First-principles data

Task: estimate the HSE06@PBE result for Sn₂Ge₃S₂Te₃(010) [Cm] (6.2 Å thick film).
Answer: calculated lowest direct band-gap energy E_dir 0.719 eV

Task: estimate the GGA-PBEsol result for HfZrNbN₃ [I4mm].
Answer: V/N 11.2 Å3/atom

Q: What does revPBE give for chalcopyrite CuAlTe₂(110) (6.5 Å thick film)?
A: The electron affinity (EA) is 4.47 eV.

Q: What does HSE06@PBE give for an antimony substitutional on silicon (Sb_Si) in GeSiN₂O [Cm] (1 in every 6 substituted) (remark: doubtful)?
A: The calculated largest eigenvalue gap in the neighborhood of the Fermi level is 1.665 eV.

Q: What does SevenNet-0 (machine-learned potential) give for PtGe₂(010) [Pnnm] (6.2 Å thick film)?
A: The specific surface energy is 0.79 J/m2.

Q: What does MACE-MPA-0+D3(BJ) (machine-learned potential) give for In₂GaAl₂As₅ [Cm]?
A: The V/N is 24.9 Å3/atom.

Task: estimate the GGA-PBEsol result for a neutral O vacancy (next to 1 Nb and 2 Ta) in TaNbO3 [Cm] (30-atom cell).
Answer: avg. 1NN radial relaxation around the defect (+ outward, − inward) -0.052 Å and displacement d_max of the most displaced host atom 0.068 Å

Q: What does GGA-PBEsol give for Al₆N₃As₂P [P31m]?
A: The density of states within about 0.4 eV of the Fermi energy is 0.093 states/eV per atom and the alloy formation enthalpy from the P3m1 parent compounds Al₂NP and Al₂NAs is 1.524 meV/atom.

Task: estimate the PET-OMat-S (machine-learned potential) result for WGeSi(110) [I4mm] (6.9 Å thick film).
Answer: specific surface energy 1.74 J/m2

Q: What does GGA-PBE give for Ni₂TlS₂ [I4/mmm]?
A: The density of states within about 0.4 eV of the Fermi energy is 0.933 states/eV per atom.

Task: estimate the revPBE result for Na₂Te(111) [Fm3̄m] (16.4 Å thick film) (remark: doubtful: it includes the strain energy of another functional's geometry).
Answer: specific surface energy 0.12 J/m2

Q: What does LDA give for a film, in (001) orientation, of Mg₂ZnO₃ (parent-cubic {110} orientation, thickness of about 9 Å, with replacement of the outermost magnesium by calcium)?
A: The electron affinity (EA) is 1.67 eV.

Q: What does PET-OMAD-S (machine-learned potential) give for wurtzite MgTe(112̄0) [P6₃mc] (9.1 Å thick film)?
A: The specific surface energy is 0.31 J/m2.

Q: What does GGA-PBE give for a film, in (0001) orientation, of FeRu₃ (approximately 8 Å thick, with Rh on the outermost Fe sites) (remark: doubtful)?
A: The density of states within about 0.2 eV of the Fermi energy is 1.137 states/eV per atom.

Q: What does PET-OMAD-S (machine-learned potential) give for CsTlPb₂Br₆ [Pmn2₁]?
A: The arithmetic mean of the Voigt and Reuss shear moduli is 6.97 GPa, the Hill Young's modulus EH is 18.30 GPa, the highest Gamma-point phonon wavenumber of the calculated cell is 142.5 cm⁻¹, the isotropic Poisson ratio (VRH) is 0.313, the longitudinal sound speed in the polycrystalline material is 2.079 km/s and the polycrystalline shear wave velocity is 1.085 km/s.

Task: estimate the r²SCAN result for WSiO₄(110) [I4₁md] (4.3 Å thick film).
Answer: ionization energy 5.98 eV

Task: estimate the PBE+D3(BJ) result for a sheet of ZrSe2 [P63/mmc] (2 layers).
Answer: average nearest-neighbor distance ⟨dNN⟩ 2.708 Å, out-of-plane distance between the outermost atoms 9.785 Å and average interlayer distance d 6.399 Å

Task: estimate the GGA-PBE result for a neutral cadmium vacancy defect (Vac_Cd) (3-fold site) in BaCd₂CSe [P3m1] (-1% biaxial epitaxial strain on (0001) (ordered-phase indexing), 30-atom simulation cell).
Answer: avg. 1NN radial relaxation around the defect (+ outward, − inward) 0.257 Å and displacement d_max of the most displaced host atom 0.259 Å

Task: estimate the WC result for a film, in (110) orientation, of CdO (approximately 9 Å thick, with Cu on the outermost Cd sites).
Answer: magnetic moment per atom 0.00 Bohr magnetons per atom

Task: estimate the optB86b-vdW result for a film, in (100) orientation, of PdNiInSb (thickness ≈ 7 Å, indices referred to the ordered cell, Ga substituted for the outermost In).
Answer: density of states within about 0.2 eV of the Fermi energy 0.437 states/eV per atom

Task: estimate the r²SCAN result for Ti3Ta3Al2C4 [P3m1].
Answer: a 3.105 Å and lattice parameter c 18.71 Å

Task: estimate the GGA-PBEsol result for orthorhombic Cd₂SnO₄.
Answer: formation energy -1.41 eV atom⁻¹

Task: estimate the optB88-vdW result for the (110) surface of ZrSnS4 [Imma] (5.1 Å film).
Answer: ionization energy 6.17 eV

Task: estimate the revPBE result for ordered Ga₀.₅Al₀.₅Sb(112̄0) [R3m] (8.8 Å thick film).
Answer: ionization energy 4.48 eV

Q: What does GGA-PBEsol give for the (111) surface of Ag3Zn [Pm-3m] (11.5 Å film)?
A: The specific surface energy is 1.01 J/m2.

Q: What does GGA-PBEsol give for a mercury substitutional on indium (Hg_In) in a sheet of InTe (1 in every 18 substituted)?
A: The substitution energy is 1.00 eV.

Task: estimate the PBE+D3(BJ) result for the (100) surface of CuSe2 [Pnnm] (12.7 Å film).
Answer: E_vac − EF 5.02 eV

Q: What does GGA-PBEsol give for a cobalt substitutional on nickel (Co_Ni) in MoNiP [P6̄2m] (1 in every 9 substituted)?
A: The density of states within about 0.4 eV of the Fermi energy is 0.642 states/eV per atom.

Q: What does GGA-PBEsol give for the (100) surface of WMoSi4 [C2/m] (3.9 Å film)?
A: The density of states within about 0.2 eV of the Fermi energy is 1.179 states/eV per atom.

Q: What does GGA-PBEsol give for CuAl2-type Fe₂B?
A: The density of states within about 0.4 eV of the Fermi energy is 0.878 states/eV per atom, the spin polarization around the Fermi energy is -6.10 % and the maximum atom-resolved spin moment is 1.678 μB.
When Fe2B (I4/mcm) is measured, the ordered moment is 1.9 μB (tetragonal CuAl2-type, for Fe).

Task: estimate the GGA-PBE result for Sn₃Ge₆SeS₅Te₃ [P31m].
Answer: formation energy -0.21 eV atom⁻¹

Q: What does r²SCAN give for LaBr₂Cl [Pm]?
A: The a is 7.760 Å, the b is 4.465 Å, the lattice parameter c is 7.930 Å and the interaxial angle β in the conventional cell is 118.8 degrees.